Task: estimate the r2SCAN meta-GGA result for trigonal Rb3NaMo2O8 (P-3m1).
Answer: elastic stiffness C11 51.8 GPa, elastic stiffness C12 19.3 GPa, elastic stiffness C13 10.3 GPa, elastic stiffness C33 83.1 GPa, elastic stiffness C44 11.8 GPa and elastic stiffness C14 0.9 GPa

Task: estimate the r²SCAN+U shifted to the HSE06 gap result for rhombohedral Na2LiVCl6 (R3).
Answer: long-wavelength limit of the optical refractive index n∞ 1.74, optical dielectric constant 3.02, index of refraction n for 589 nm light 1.78, birefringence Δn at long wavelengths 0.001, double refraction for 589 nm light 0.001 and Abbe no. 24

Q: What does r²SCAN+U shifted to the HSE06 gap give for rhombohedral MgCoTi(PO4)3 (R3c)?
A: The direct absorption onset at α = 1 μm⁻¹ is 3.08 eV, the calculated absorption onset relative to the band gap is 0.04 eV, the direct absorption onset at α = 10 μm⁻¹ is 3.21 eV, the direct absorption coefficient at 589 nm is 0.00 per μm and the theoretical maximum power conversion efficiency of a 0.5 μm thick solar cell from direct absorption is 3.7 %.

Q: What does r²SCAN+rVV10 give for orthorhombic InCr2V2Te8 (Imm2)?
A: The occupied V 3d band centre relative to EF is -1.51 eV, the per-atom electron population of the occupied Te(5s) states is 1.8, the occupied Te 5s band centre relative to EF is -11.10 eV, the per-atom electron population of the occupied Te(5p) states is 4.4 and the occupied Te 5p band centre relative to EF is -2.70 eV.

Q: What does r2SCAN meta-GGA give for CaPd4Sn12 (Im-3)?
A: The reflectance dip wavelength is 670 nm and the reflectivity at the dip wavelength is 63 %.

Task: estimate the r2SCAN meta-GGA result for YIr3P (I4mm).
Answer: volume 16.6 Å3/atom

Q: What does r²SCAN+rVV10 give for monoclinic SbNH3F6 (C2/c)?
A: The Vzz at the N nucleus is 8.55 ×10²¹ V/m², the N-site field-gradient asymmetry parameter is 0.02, the magnitude of CQ(N) is 4.23 MHz and the highest nuclear quadrupole resonance frequency of nitrogen is 3.19 MHz.

Task: estimate the r2SCAN meta-GGA result for α-Rb2Al2O(BO3)2.
Answer: shear modulus μ 16.8 GPa, Young's modulus (Y) 44.1 GPa, ν 0.31, theoretical density 3.07 g/cm^3, inverse volume compressibility 36.4 GPa and universal elastic anisotropy index 2.1

Task: estimate the r2SCAN meta-GGA result for orthorhombic CoRh2Se2 (Ibam).
Answer: net magnetic moment μ 0.00 Bohr magnetons per atom

Q: What does r2SCAN meta-GGA give for tremolite (Ca2Mg5Si8O22(OH)2)?
A: The volume is 11.1 Å3/atom.
As measured, Ca2Mg5Si8O22(OH)2 (C2/m) has a volume of 11.04 Å³/atom (diffraction).

Task: estimate the r²SCAN+rVV10 result for monoclinic Tl2UGeS4 (P2/m).
Answer: E_hull 58 meV/atom, cohesive energy 4.28 eV per atom and theoretical density 6.94 g/cm^3

Task: estimate the r2SCAN meta-GGA result for rhombohedral BiSc6O12 (R-3).
Answer: shortest Sc–O distance 2.06 angstrom and shortest Bi–O distance 2.08 angstrom

Q: What does r²SCAN+rVV10 give for tetragonal YSbOSe2 (P4/nmm)?
A: The absorption cross section per unit volume of a small sphere in water from 400 to 700 nm is 23 μm²/μm³ and the absorption cross section per unit volume of a small sphere in water from 700 to 1350 nm is 2.1 μm²/μm³.

Task: estimate the r²SCAN+rVV10 result for monoclinic Na2In2TeS3 (C2).
Answer: energy spacing of the two uppermost valence bands 0.30 eV

Q: What does r2SCAN meta-GGA give for hexagonal Y3Mg3PtCuGa (P-6) (remark: metallic, and in good metals electrons carry most of the heat)?
A: The Pugh's ratio B/G is 2.48, the longitudinal sound velocity vL is 4.36 km/s, the transverse sound velocity is 2.23 km/s, the average sound velocity is 2.50 km/s, the θD is 266 K and the lower limit of lattice thermal conductivity is 0.63 W/(m K).

Q: What does r2SCAN meta-GGA give for Tl2PuTa3O12 (R-3m)?
A: The enthalpy of formation is -2.53 eV per atom.

Task: estimate the r²SCAN+rVV10 result for orthorhombic Cs2GeTe4 (Pnma).
Answer: ⟨V_Bader⟩(Cs) 39.0 Å³, ⟨V_Bader⟩(Ge) 20.2 Å³ and ⟨V_Bader⟩(Te) 44.7 Å³

Task: estimate the r²SCAN+rVV10 result for monoclinic NaAg2TeCl8 (P2/m).
Answer: Ag-site μ_spin magnitude (incl. SOC) 0.21 Bohr magnetons and total spin magnetic moment with spin-orbit coupling 1.00 μB per formula unit

Task: estimate the r2SCAN meta-GGA result for orthorhombic DyCoC2 (Amm2).
Answer: resistivity–mean free path product along the worst axis 34.8 ×10⁻¹⁶ Ω m²

Q: What does r2SCAN meta-GGA give for tetragonal Cs2SrPa2O7 (I4/mmm)?
A: The calculated direct band gap is 3.51 eV and the calculated Eg^SOC is 3.04 eV.

Q: What does r2SCAN meta-GGA give for hexagonal ZrPdCuAl (P-6m2)?
A: The avg. Bader charge (Zr) is 1.68 e, the avg. Bader charge (Pd) is -1.87 e, the avg. Bader charge (Cu) is -1.20 e and the avg. Bader charge (Al) is 1.39 e.

Q: What does r²SCAN+rVV10 give for CsZnNpTe3 (Cmcm)?
A: The magnitude of CQ(Zn) is 9.40 MHz and the highest nuclear quadrupole resonance frequency of zinc is 2.72 MHz.

Task: estimate the r2SCAN meta-GGA result for orthorhombic LaZn2Ga4 (Cmmm).
Answer: DOS(EF) 0.34 per eV per atom

Task: estimate the r²SCAN+rVV10 result for monoclinic RbAgScBr5 (C2/c).
Answer: m* of holes at 9° from the a-axis 1.2 m0, hole mass 9° off the ab-plane normal 2.0 m0 and effective mass of holes in the b direction 2.9 m0

Q: What does r2SCAN meta-GGA give for Zr6MoAg (I4/mmm)?
A: The per-atom electron population of the occupied Zr(4d) states is 3.1, the occupied Zr 4d band centre relative to EF is -1.34 eV, the per-atom electron population of the occupied Mo(4d) states is 5.5, the occupied Mo 4d band centre relative to EF is -1.34 eV, the per-atom electron population of the occupied Ag(4d) states is 9.7 and the occupied Ag 4d band centre relative to EF is -5.52 eV.

Q: What does r²SCAN+rVV10 give for hexagonal Gd5Sb3 (P6_3/mcm)?
A: The shortest Gd–Sb distance is 3.08 angstrom and the shortest Gd–Gd distance is 3.17 angstrom.

Q: What does r2SCAN meta-GGA give for orthorhombic TiNbGaAl (Pmmm)?
A: The magnitude of CQ(Nb) is 33.7 MHz, the highest nuclear quadrupole resonance frequency of niobium is 5.24 MHz, the Vzz at the Ga nucleus is -7.23 ×10²¹ V/m², the Ga-site field-gradient asymmetry parameter is 0.12, the magnitude of CQ(Ga) is 29.9 MHz and the highest nuclear quadrupole resonance frequency of gallium is 15.0 MHz.

Q: What does r2SCAN meta-GGA give for Pd5Te (Cmmm)?
A: The interband contribution to ε2 at 0.5 eV is 100, the interband contribution to ε2 at 0.75 eV is 67, the interband contribution to ε2 at 1 eV is 50, the interband contribution to ε2 at 1.25 eV is 35, the interband contribution to ε2 at 1.5 eV is 30 and the interband contribution to ε2 at 2 eV is 22.

Task: estimate the r2SCAN meta-GGA result for Li3Pm2SmS6 (C2/m).
Answer: energy spacing of the two uppermost valence bands 0.15 eV

Task: estimate the r2SCAN meta-GGA result for monoclinic BaO2 (C2/c).
Answer: elastic stiffness C44 33.4 GPa, elastic stiffness C55 33.1 GPa, elastic stiffness C66 39.1 GPa, elastic stiffness C15 -14.7 GPa, elastic stiffness C25 0.3 GPa and elastic stiffness C35 -7.1 GPa

Q: What does r²SCAN+rVV10 give for trigonal RbNaIrCl6 (P312)?
A: The net magnetic moment μ is 0.00 Bohr magnetons per atom.

Q: What does r2SCAN meta-GGA give for orthorhombic La4CO3 (Cmmm)?
A: The per-atom electron population of the occupied O(2p) states is 4.8 and the occupied O 2p band centre relative to EF is -4.86 eV.